monoclinic BaCO3, at 8 GPa | LC-ωPBE+SOC | calculated band-gap energy: 12.35 eV
NbAs (I41md, tetragonal) | vdW-DF3-opt1 | calculated band-gap energy: 0.00 eV; vs experiment: band gap = 0 eV (metallic, no gap)
InAlNSb (P2221) | HSEsol (remark: doubtful: it relaxed to a cell whose proportions differ from the given one's by over 8%) | calculated band-gap energy: 0.00 eV
AlTe (R-3m, rhombohedral) | r²SCAN+D3(BJ) | calculated band-gap energy: 1.27 eV
LaZr3 (P4/mmm, tetragonal) | HSE06 | calculated band-gap energy: 0.00 eV
Ti3Pt3Ge2C (I-4m2, tetragonal) | HSE06 | calculated band-gap energy: 1.36 eV
KCa2InBr6 (R3, rhombohedral), on the lattice of KSr2InBr6 | HSE06 | calculated band-gap energy: 4.66 eV
InGa4N2As3 (R3m, rhombohedral), at 6 GPa | HSE06 | calculated band-gap energy: 0.00 eV
ZnSe, +3% uniaxial strain along [110] | HSEsol | calculated band-gap energy: 2.15 eV; vs experiment: unstrained ZnSe (sphalerite, F-43m): band gap = 2.58 eV (at Γ)
SrMgAu2Ga2 (P-3m1, trigonal) | HSE06 | calculated band-gap energy: 0.00 eV
MoNi6Zn (P4/mmm, tetragonal), on the lattice of MoPd6Zn | HSE06 | calculated band-gap energy: 0.00 eV
Re2MoS4SeTe (Cm) | r²SCAN+D3(BJ) | calculated band-gap energy: 0.21 eV
Na2PbCdCl6 (R3), +1.5% uniaxial strain along [1-100], other dimensions held | evGW0@PBEsol | calculated band-gap energy: 5.53 eV
Mg5S3Te2 (Imm2, orthorhombic) | PBEsol | calculated band-gap energy: 1.65 eV
LaBiAl2O6 (Imm2, orthorhombic), +1.5% uniaxial strain along [100] | LAK | calculated band-gap energy: 4.34 eV
TiCu2Al (F-43m, cubic), on the lattice of TiCu2Ga | HSE06 | calculated band-gap energy: 0.00 eV
InAl3N4 (Pm) | HSE06 | calculated band-gap energy: 3.37 eV
In4AlAs2P3 (Imm2, orthorhombic) | HSE06 | calculated band-gap energy: 1.27 eV
Al2SbAs (P-4m2, tetragonal), 2 + 2 superlattice | HLE17 | calculated band-gap energy: 1.64 eV
CaRh2TlGe (I4mm), at 5 GPa | HSE12s | calculated band-gap energy: 0.00 eV
AlBNP (Pmc21, orthorhombic) | r²SCAN0 | calculated band-gap energy: 2.47 eV
IBrCl2 (Cm, monoclinic) | DD-PBE0 | calculated band-gap energy: 2.47 eV
BaSe (R3m, rhombohedral) | HSE06 | calculated band-gap energy: 2.92 eV; vs experiment: BaSe (phase not stated): band gap = 3.42 eV (2 K, indirect, X-Γ)
Ba2ZrPbO6 (Fm-3m, cubic) | HSE06 | calculated band-gap energy: 3.85 eV